Calculated properties

Calculations on lead germanate (space group P3, No. 143) with r²SCAN+rVV10 yield an elastic constant C33 of 99.5 GPa, an elastic constant C44 of 22.2 GPa and an elastic constant C66 of 22.7 GPa. In experiments on Pb5Ge3O11 (P3), the C33 is 94.2 GPa (298 K, ultrasonic), the C44 is 22.3 GPa (298 K, ultrasonic) and the C66 is 21.1 GPa (298 K, ultrasonic).
With rVV10, we obtain for hcp rhenium an isotropic shear modulus of 170 GPa, an isotropic Young's modulus of 439 GPa, an isotropic Poisson's ratio of 0.291, an elastic constant C11 of 593 GPa, an elastic constant C12 of 257 GPa and an elastic constant C13 of 202 GPa. In the lab, it shows a shear modulus of 181 GPa (polycrystal, 298 K), a Young's modulus of 466 GPa (hcp), a Poisson's ratio of 0.26 (hexagonal, polycrystal, derived from measured elastic moduli), a C11 of 612.5 GPa (single crystal, 300 K), a C12 of 270 GPa (single crystal, 298 K, adiabatic) and a C13 of 207.8 GPa (hexagonal, single crystal, 298 K).
Calculations on ferroelectric lithium niobate (space group R3c, No. 161) with optB88-vdW yield a lattice constant a of 5.157 Å and a lattice constant c of 13.938 Å. When it is measured, a = 5.148 Å (trigonal, single crystal).
Calculations on La4InSbS9 (space group P41212) with r²SCAN, corrected for spin-orbit coupling yield a formation energy of -1.88 eV per atom.
With r²SCANh, we obtain for Bi2ZnB2O7 (space group Pba2) a formation energy of -1.94 eV per atom.
With RPBE, we obtain for L12 Mn3Ir a spin moment of Mn of 2.94 μB. When it is measured, the ordered moment is 2.6 μB (L12 (AuCu3 type), for Mn).
With vdW-DF-cx, we obtain for Cu3Au-type HfRh3 a magnetic moment of 0.00 μB per atom.
With vdW-DF3-opt2, we obtain for orthorhombic zinc silicon nitride a lattice constant a of 5.254 Å, a lattice constant b of 6.266 Å and a lattice constant c of 5.047 Å. Experiment gives it a = 5.246, b = 6.28, c = 5.022 Å (powder XRD, on the paper's own axes).
With vdW-DF3-opt2, we obtain for TlCr5Se8 (space group C2/m, No. 12) a formation energy of -0.52 eV per atom.
Calculations on barium zinc tungstate (space group Fm-3m, No. 225) with r²SCAN+D3 yield an electronic permittivity of 4.57.
With revPBE+D3, we obtain for Cs2AgF4 (space group Cmce) a formation energy of -2.05 eV per atom.
With DFT (r2SCAN), we obtain for LaOs4Sb12 (space group Im-3) a cohesive energy of 4.17 eV per atom.
With MS2, we obtain for bismuth oxyiodate (space group Pca21, No. 29) a lattice constant a of 5.628 Å, a lattice constant b of 11.086 Å and a lattice constant c of 5.710 Å. In experiments on it, a = 5.658, b = 11.039, c = 5.748 Å (296 K, diffraction, on the paper's own axes).
With DD-RSH-CAM with r²SCAN's spin-orbit coupling, we obtain for Cs2Ba3(P2O7)2 (space group P212121) (on the r2SCAN structure) a theoretical band gap of 9.24 eV.
Calculations on zircon-type scandium phosphate with r²SCAN+D3 yield a volume of 10.4 Å³ per atom. Measurements on ScPO4 (I41/amd) find a volume of 10.50 Å³/atom (diffraction).
Calculations on Pd2TiIn (space group Fm-3m) with DFT (LDA) yield a volume of 15.6 Å³ per atom.